Calculated properties

formula, space group, method, atomic volume [Å^3/atom], expt.
ilmenite-type ZnSiO3, R-3, r2SCAN meta-GGA, 9.0, ZnSiO3 (C2/c): volume 11.05 Å³/atom (diffraction)